{"formula": "AlAsBSb", "sg": "R3m", "xc": "PET-OMAD-S (machine-learned potential)", "remark": "without LO-TO splitting", "highest-frequency Γ mode without LO–TO splitting [cm⁻¹]": 537}
{"formula": "half-Heusler NiSnTi", "sg": "F-43m", "case": "under biaxial strain of +2.25% in the (001) plane, other dimensions fixed", "xc": "DFT (PBE)", "remark": "without LO-TO splitting", "highest-frequency Γ mode without LO–TO splitting [cm⁻¹]": 227, "lab value": "unstrained NiSnTi (F-43m): highest zone-centre phonon 255 cm⁻¹ (Raman spectroscopy)"}
{"formula": "Li2Na2OTe", "sg": "R-3m", "xc": "DFT (PBEsol)", "remark": "without LO-TO splitting", "highest-frequency Γ mode without LO–TO splitting [cm⁻¹]": 440}
{"formula": "Co7Mo3W3", "sg": "R3m", "xc": "PET-OMat-S (machine-learned potential)", "remark": "without LO-TO splitting", "highest-frequency Γ mode without LO–TO splitting [cm⁻¹]": 371}
{"formula": "BiSbSeTe2", "sg": "Pm", "xc": "PET-OMAD-S+D3(BJ) (machine-learned potential)", "remark": "without LO-TO splitting", "highest-frequency Γ mode without LO–TO splitting [cm⁻¹]": 166}
{"formula": "CoPd2Mn", "sg": "Cm", "xc": "MACE-MPA-0 (machine-learned potential)", "remark": "without LO-TO splitting", "highest-frequency Γ mode without LO–TO splitting [cm⁻¹]": 197}
{"formula": "ordered Sn0.5Si0.5O2", "sg": "P21212", "xc": "rigid-ion Morse (force field)", "remark": "without LO-TO splitting", "highest-frequency Γ mode without LO–TO splitting [cm⁻¹]": 908}
{"formula": "CaCdAsI", "sg": "Pmm2", "xc": "WC", "remark": "without LO-TO splitting", "highest-frequency Γ mode without LO–TO splitting [cm⁻¹]": 248}
{"formula": "wurtzite AlN", "sg": "P63mc", "case": "+0.8% biaxial strain in the (10-10) plane", "xc": "PBE+D3(BJ)", "remark": "without LO-TO splitting", "highest-frequency Γ mode without LO–TO splitting [cm⁻¹]": 715, "lab value": "AlN (F-43m): highest zone-centre phonon 646 cm⁻¹ (film, infrared spectroscopic ellipsometry)"}
{"formula": "CuTa", "sg": "Pm-3m", "case": "input structure in space group P4/mmm", "xc": "ADP (force field)", "remark": "without LO-TO splitting", "highest-frequency Γ mode without LO–TO splitting [cm⁻¹]": 220}
{"formula": "AsCaClMg", "sg": "Pmm2", "xc": "DFT (PBE)", "remark": "without LO-TO splitting", "highest-frequency Γ mode without LO–TO splitting [cm⁻¹]": 321}
{"formula": "CNZr2", "sg": "P4/mmm", "case": "biaxial ε_∥ = +3%, (100) plane", "xc": "DFT-LDA", "remark": "without LO-TO splitting", "highest-frequency Γ mode without LO–TO splitting [cm⁻¹]": 519}
{"formula": "Al4PAsSb2", "sg": "Cm", "case": "+2% biaxial strain in the (100) plane", "xc": "PBE+D3(BJ)", "remark": "without LO-TO splitting", "highest-frequency Γ mode without LO–TO splitting [cm⁻¹]": 408}
{"formula": "LaScSi", "sg": "I4/mmm", "case": "lattice fixed to that of LaScGe", "xc": "PET-OMAD-S (machine-learned potential)", "remark": "without LO-TO splitting", "highest-frequency Γ mode without LO–TO splitting [cm⁻¹]": 314}
{"formula": "C3Nb2Ta", "sg": "Immm", "xc": "MACE-MPA-0 (machine-learned potential)", "remark": "without LO-TO splitting", "highest-frequency Γ mode without LO–TO splitting [cm⁻¹]": 627}
{"formula": "TiAlO3", "sg": "R3c", "xc": "PET-OMat-S (machine-learned potential)", "remark": "without LO-TO splitting", "highest-frequency Γ mode without LO–TO splitting [cm⁻¹]": 642}
{"formula": "rock-salt MgSe", "sg": "Fm-3m", "xc": "DFT (PBEsol)", "remark": "without LO-TO splitting", "highest-frequency Γ mode without LO–TO splitting [cm⁻¹]": 191}
{"formula": "Ni3In3Sb2", "sg": "Pmm2", "xc": "MACE-MPA-0 (machine-learned potential)", "remark": "without LO-TO splitting", "highest-frequency Γ mode without LO–TO splitting [cm⁻¹]": 215}
{"formula": "CdHgSSe", "sg": "R3m", "case": "+2.4% uniaxial strain along [0001], other dimensions held", "xc": "Stillinger-Weber (force field)", "remark": "without LO-TO splitting", "highest-frequency Γ mode without LO–TO splitting [cm⁻¹]": 336}
{"formula": "α-Li2O", "xc": "DFT (PBE)", "remark": "without LO-TO splitting", "highest-frequency Γ mode without LO–TO splitting [cm⁻¹]": 522, "lab value": "highest zone-centre phonon 520 cm⁻¹ (antifluorite, powder, Raman spectroscopy)"}
{"formula": "AlGaInSb3", "sg": "Cm", "xc": "r2SCAN meta-GGA", "remark": "without LO-TO splitting", "highest-frequency Γ mode without LO–TO splitting [cm⁻¹]": 309}
{"formula": "S2V", "sg": "P-3m1", "case": "lattice fixed to that of HfS2", "xc": "PBE+D3(BJ)", "remark": "without LO-TO splitting", "highest-frequency Γ mode without LO–TO splitting [cm⁻¹]": 278}
{"formula": "zinc blende InP", "sg": "F-43m", "case": "biaxial ε_∥ = +1.5%, (001) plane", "xc": "Vashishta (force field)", "remark": "without LO-TO splitting", "highest-frequency Γ mode without LO–TO splitting [cm⁻¹]": 310, "lab value": "unstrained InP (zinc blende (B3), F-43m): highest zone-centre phonon 306.9 cm⁻¹ (confocal micro-Raman)"}
{"formula": "As2Se3", "sg": "C2/m", "case": "lattice fixed to that of As2Te3", "xc": "PET-OMat-S+D3(BJ) (machine-learned potential)", "remark": "without LO-TO splitting", "highest-frequency Γ mode without LO–TO splitting [cm⁻¹]": 246}
{"formula": "MoTaW2", "sg": "P2/m", "xc": "DFT (PBE)", "remark": "without LO-TO splitting", "highest-frequency Γ mode without LO–TO splitting [cm⁻¹]": 235}
{"formula": "Al3Co", "sg": "Pm-3m", "case": "+3% strain along [111], no Poisson relaxation", "xc": "CHGNet 0.3.0 (machine-learned potential)", "remark": "without LO-TO splitting", "highest-frequency Γ mode without LO–TO splitting [cm⁻¹]": 362}
{"formula": "LiMgAlF6", "sg": "P312", "xc": "PET-MAD-S 1.6 (machine-learned potential)", "remark": "without LO-TO splitting", "highest-frequency Γ mode without LO–TO splitting [cm⁻¹]": 578}
{"formula": "HfWN2", "sg": "P-6m2", "xc": "SevenNet-0 (machine-learned potential)", "remark": "without LO-TO splitting", "highest-frequency Γ mode without LO–TO splitting [cm⁻¹]": 711}
{"formula": "2H-Se2W", "case": "biaxial ε_∥ = -2%, (0001) plane", "xc": "PBE+D3(BJ)", "remark": "without LO-TO splitting", "highest-frequency Γ mode without LO–TO splitting [cm⁻¹]": 312, "lab value": "unstrained Se2W (P63/mmc): highest zone-centre phonon 310 cm⁻¹ (resonant Raman scattering)"}
{"formula": "InGaTe2", "sg": "P63mc", "xc": "PET-OMAD-S+D3(BJ) (machine-learned potential)", "remark": "without LO-TO splitting", "highest-frequency Γ mode without LO–TO splitting [cm⁻¹]": 250}
{"formula": "AsFeI", "sg": "Pmn21", "xc": "DFT (PBEsol)", "remark": "without LO-TO splitting", "highest-frequency Γ mode without LO–TO splitting [cm⁻¹]": 287}
{"formula": "CuKN2V", "sg": "P-4m2", "xc": "SevenNet-0 (machine-learned potential)", "remark": "without LO-TO splitting", "highest-frequency Γ mode without LO–TO splitting [cm⁻¹]": 389}